DFT results

We ran PET-OMat-S (machine-learned potential) on L12 Pd3Fe (space group Pm-3m) and found that its volume is 14.7 Å³ per atom.
We ran PET-OMat-S (machine-learned potential) on Mn₃Fe₈Co (space group R32) (under uniaxial strain of -2.25% in the [11̄00] direction) and found that its volume is 10.2 Å³ per atom.
When ordered Zr₀.₅Ti₀.₅Si (space group Cmmm) is calculated with PBE, the volume is 16.4 Å³ per atom.
We ran PET-OMat-S+D3(BJ) (machine-learned potential) on InSbSTe₂ (space group R3m) and found that its volume is 28.4 Å³ per atom.
When orthorhombic Ca2Si (space group Pnma) (-3% uniaxial strain along [010]) is calculated with PBEsol, the volume is 26.4 Å³ per atom.
We ran PBE on CaMgF₄ (space group Cmc2₁) (under 8 GPa pressure) and found that its volume is 11.7 Å³ per atom.
We ran vdW-DF-cx on GaS (space group F4̄3m) and found that its volume is 25.7 Å³ per atom. In the lab, GaS (P63/mmc) shows a volume of 21.57 Å³/atom (diffraction).
When CuIn₃ (space group P4/mmm) is calculated with PBE, the volume is 22.5 Å³ per atom.
When NaBiS₂ (space group P4/mmm) is calculated with MACE-MPA-0 (machine-learned potential), the volume is 23.4 Å³ per atom.
When BaSrPbSnO₆ (space group P3m1) is calculated with PBE+U, the volume is 18.6 Å³ per atom.
When NdY₂O₄Cl (space group P4/mmm) is calculated with PBE, the volume is 17.8 Å³ per atom.
We ran PBE on Rb₂O (space group R3̄m) and found that its volume is 34.6 Å³ per atom. Experimentally, Rb2O (Fm-3m) has a volume of 25.52 Å³/atom (diffraction).
We ran SevenNet-0 (machine-learned potential) on HfSnO4 (space group Pmmn) (at 8 GPa) and found that its volume is 11.1 Å³ per atom.
We ran r2SCAN on ordered Sc₀.₂₅Al₀.₇₅N (space group P3m1) and found that its volume is 11.4 Å³ per atom.
When FeNiP₂Cl₂ (space group Pm) (under 6 GPa pressure) is calculated with LDA, the volume is 14.1 Å³ per atom.
When In4AlAs5 (space group I-4m2) is calculated with optB88-vdW, the volume is 28.2 Å³ per atom.
We ran PBE on Y₃Ti₃Al₂C₂ (space group P4mm) and found that its volume is 18.8 Å³ per atom.
We ran rev-vdW-DF2 on RuO₄ (space group C2/c) (under uniaxial strain of +1.6% in the [001] direction) and found that its volume is 15.4 Å³ per atom.
When MgY₂NiAu (space group Cmmm) is calculated with PBEsol, the volume is 21.2 Å³ per atom.
We ran MACE-MPA-0 (machine-learned potential) on Li2IrFeO4 (space group R-3m) (at 1.5 GPa) and found that its volume is 9.8 Å³ per atom.
We ran PET-OMat-S (machine-learned potential) on ScAg₂ (space group I4/mmm) and found that its volume is 19.0 Å³ per atom.
We ran PBE+D3(BJ) on W₃MoSe₄Te₄ (space group Cm) and found that its volume is 21.9 Å³ per atom.
When Mg14SiAs (space group Amm2) is calculated with PBE, the volume is 21.8 Å³ per atom.
When ordered AlAs₀.₅P₀.₅ (space group R3m) is calculated with PBE+D3, the volume is 22.1 Å³ per atom.
When ordered WS₁.₅Se₀.₅ (space group P3m1) (under uniaxial strain of +1% in the [112̄0] direction) is calculated with PBE+D3(BJ), the volume is 18.1 Å³ per atom.
We ran PBEsol on Ti₈CN₃ (space group C222) and found that its volume is 12.5 Å³ per atom.
We ran GFN1-xTB (tight binding) on ordered WS₁.₂Se₀.₈ (space group Cm) (-1.6% (001) biaxial strain) and found that its volume is 17.2 Å³ per atom.
We ran MACE-MPA-0 (machine-learned potential) on ordered Si₀.₁₂₅Ge₀.₈₇₅ (space group Pmm2) (-0.5% (001) biaxial strain) and found that its volume is 23.0 Å³ per atom.
When ordered AlSe₀.₅S₀.₅ (space group P3̄m1) is calculated with PBE+D3(BJ), the volume is 23.0 Å³ per atom.
When γ-TiH (space group P4₂/mmc) (+1.2% (001) biaxial strain) is calculated with WC, the volume is 9.8 Å³ per atom.
We ran PBE on ZrGeO₄ (space group I4₁/a) and found that its volume is 10.8 Å³ per atom. When it is measured, the volume is 10.41 Å³/atom (diffraction).
When InAlPAs (space group R3m) (+2% (0001) biaxial strain) is calculated with PET-OMat-S (machine-learned potential), the volume is 25.6 Å³ per atom.